r2SCAN meta-GGA predicts that Cu2As (Fm-3m) has a mean atomic volume of 15.1 Å³/atom. Measurements on Cu2As (P4/nmm) find a volume of 14.21 Å³/atom (diffraction).
r2SCAN meta-GGA predicts that TiCu3 (Pm-3m) has a mean atomic volume of 13.1 Å³/atom.
r2SCAN meta-GGA gives Cd2PbS2Te (I-4m2) a mean atomic volume of 31.9 Å³/atom.
r2SCAN meta-GGA gives PtSnS (Pca2_1) a mean atomic volume of 19.5 Å³/atom.
GGA-PBEsol predicts that orthorhombic nickel germanide (-0.8% biaxial strain in the (010) plane) has a mean atomic volume of 13.0 Å³/atom. Experimentally, unstrained NiGe (Pnma) has a volume of 13.40 Å³/atom (diffraction).
PET-OMAD-S (machine-learned potential) gives La3PS2 (C2/m) a mean atomic volume of 25.3 Å³/atom.
rev-vdW-DF2 gives rock salt lead(II) sulfide a mean atomic volume of 27.2 Å³/atom. Measurements on PbS (Fm-3m) find a volume of 26.15 Å³/atom (diffraction).
HSE06 hybrid DFT gives LaPdZn2Al (Imm2) a mean atomic volume of 20.1 Å³/atom.
r2SCAN meta-GGA gives Ca2PI (P-3m1) a mean atomic volume of 30.7 Å³/atom. Experimentally, Ca2PI (R-3m) has a volume of 29.75 Å³/atom (diffraction).
GGA-PBEsol predicts that Sn2Ge2S3Se (Cm) has a mean atomic volume of 22.3 Å³/atom.
MACE-MPA-0 (machine-learned potential) predicts that KTlCu4Nb2S8 (Pm) has a mean atomic volume of 24.6 Å³/atom.
vdW-DF3-opt1 gives Cd2Mg2STe3 (P3m1) a mean atomic volume of 31.0 Å³/atom.